First-principles data

Crystal & Space group & Case & Method & Remark & Result & lab value \\
\hline
SnPb3Se4 & P4/mmm & - & PET-OMat-S (machine-learned potential) & - & formation energy -0.5 eV per atom & - \\
Ga2ZnRh6Hf3 & Immm & - & vdW-DF-C09 & - & theoretical band gap 0.0 eV & - \\
Cs2SI4 & I4/mmm & - & r2SCAN meta-GGA & - & volume 52 Å³ per atom & - \\
Al2CF2 & P-3m1 & - & r2SCAN meta-GGA & - & volume 11 Å³ per atom & - \\
BeSr3N2O & P4/mmm & - & PET-OMAD-S (machine-learned potential) & without LO-TO splitting & highest zone-center phonon 1206 cm⁻¹ & - \\
Cu2LaP2 & P-3m1 & - & PET-MAD-S 1.6 (machine-learned potential) & without LO-TO splitting & highest zone-center phonon 322 cm⁻¹ & - \\
LuLaCdSiO6 & R3 & on the lattice of MgLaLuSiO6 & DD-r²SCANH & - & theoretical band gap 7.2 eV & - \\
zinc-blende CdS & - & - & PET-OMat-S (machine-learned potential) & - & volume 26 Å³ per atom & volume = 24.81 Å³/atom (diffraction) \\
MgSiAsP & I212121 & - & DFT (PBEsol) & doubtful & static dielectric constant 12 & - \\
IrNbTaTi & F-43m & -1.5% biaxial strain in the (001) plane & DFT-LDA & - & density of states within about 0.2 eV of the Fermi level 0.726 states/eV per atom; mean Fermi velocity 3.706 10⁵ m/s & - \\
SrBaNF & R3m & - & HSE06 hybrid DFT & - & formation energy -1.8 eV per atom & - \\
AgInSb & Ima2 & - & DFT (PBEsol) & without LO-TO splitting & highest zone-center phonon 161 cm⁻¹ & - \\